DFT results

Task: estimate the PBEsol result for hexagonal CoCu (space group P-6m2, hexagonal).
Answer: V/N 11.0 A^3/atom

Q: What does PBEsol give for cubic Ca$_2$LiGe (space group F-43m, cubic) (remark: doubtful)?
A: The average v$_F$ is 4.364 10⁵ m/s.

Task: estimate the PBEsol result for Li3Ni3AgO8 (space group R-3m) (at 5 GPa).
Answer: V/N 8.9 A^3/atom

Task: estimate the PBEsol result for ScAg2Mg (space group Fm-3m).
Answer: V/N 18.4 A^3/atom

Task: estimate the PET-OMat-S+D3(BJ) (machine-learned potential) result for hexagonal bismuth(III) bromide (BiBr$_3$) (space group P6$_3$22, hexagonal) (ε$_{biax}$ = -3% in the (0001) plane).
Answer: V/N 32.6 A^3/atom
Experimentally, unstrained BiBr3 (C2/m) has a volume of 36.37 Å³/atom (diffraction).

Q: What does SevenNet-l3i5 (machine-learned potential) give for Hf2Cd (space group I4/mmm)?
A: The V/N is 21.9 A^3/atom.

Task: estimate the PET-MAD-S 1.6 (machine-learned potential) result for cubic gallium monosulfide (GaS) (space group Fm-3m, cubic).
Answer: V/N 17.6 A^3/atom
Experimentally, GaS (P63/mmc) has a volume of 21.57 Å³/atom (diffraction).

Task: estimate the GFN1-xTB (tight binding) result for orthorhombic Al$_4$PAs$_3$ (space group Amm2, orthorhombic) (applied [001]–[010] shear of +5.4%).
Answer: energy relative to the unstrained structure 8.065 meV per atom and shear stress 2.219 GPa

Task: estimate the r2SCAN result for trigonal ScInN$_2$ (space group P3m1, trigonal) (ε$_{biax}$ = -1% in the (0001) plane) (remark: without LO-TO splitting).
Answer: highest Γ-point phonon frequency 581 1/cm

Q: What does PBE+U give for Na4Cr5O12 (space group P-3)?
A: The net magnetic moment μ is 0.48 μ_B/atom.

Q: What does PET-OMat-S (machine-learned potential) give for trigonal CrMoN$_2$ (space group P-3m1, trigonal)?
A: The bulk elastic modulus is 269 GPa.

Q: What does MACE-MPA-0 (machine-learned potential) give for monoclinic TiPt$_3$Si$_3$Ge (space group Pm, monoclinic) (ε_[010] = +2%, uniaxial)?
A: The V/N is 15.7 A^3/atom.